Computed values

With DFT (PBEsol), we obtain for NiAs-type NiBi (P63/mmc) a K0 of 106 GPa. With DFT (PBEsol), we obtain for TiCoCuAl (P4mm, no. 99) a K0 of 161 GPa. Calculations on AuAl2 (Fm-3m) (on the lattice of PtAl2) with PET-OMAD-S (machine-learned potential) yield a K0 of 136 GPa. Calculations on TaHfC2 (P-3m1, no. 164) with SevenNet-0 (machine-learned potential) yield a K0 of 251 GPa. With DFT (r2SCAN), we obtain for SrMgO2 (P4/mmm, no. 123) a K0 of 115 GPa. Calculations on zinc-blende InP (F-43m, no. 216) (at a pressure of 4 GPa) with PET-OMAD-S (machine-learned potential) yield a K0 of 84 GPa. Experimentally, InP (cubic, F-43m) at ambient pressure has a bulk modulus of 71 GPa. Calculations on beta-LiPb (Pm-3m) with DFT (PBEsol) yield a K0 of 36 GPa. Calculations on cubic BaSnO3 (Pm-3m, no. 221) (at a pressure of 20 GPa) with DFT (PBEsol) yield a K0 of 244 GPa. Experiment gives BaSnO3 (cubic perovskite, Pm-3m) a bulk modulus of 176 GPa (powder, 300 K, high-pressure synchrotron x-ray diffraction). Calculations on Heusler ZrNi2Ga (Fm-3m, no. 225) with DFT-LDA yield a K0 of 186 GPa. With DFT (PBEsol), we obtain for ZnGeN2 (R-3m) (-0.5% biaxial strain in the (0001) plane) a K0 of 224 GPa. Calculations on rock-salt ScBi (Fm-3m, no. 225) with DFT (PBEsol) yield a K0 of 65 GPa. With DFT (PBEsol), we obtain for wurtzite BeO (P6_3mc, no. 186) a K0 of 217 GPa. When it is measured, the bulk modulus is 220.1 GPa (298 K, isothermal). With PET-OMAD-S (machine-learned potential), we obtain for HgZnTe2 (P-4m2) a K0 of 45 GPa. Calculations on ZrSiSe (P4/nmm, no. 129) with PET-OMAD-S (machine-learned potential) yield a K0 of 109 GPa. Experiment gives it a bulk modulus of 80 GPa (tetragonal P4/nmm, 298 K, Birch-Murnaghan fit, B0' = 16, high-pressure synchrotron XRD). Calculations on cubic K3Sb (Fm-3m, no. 225) with DFT (PBEsol) yield a K0 of 14 GPa. With DFT (PBEsol), we obtain for TlBiTe2 (R-3m, no. 166) a K0 of 35 GPa.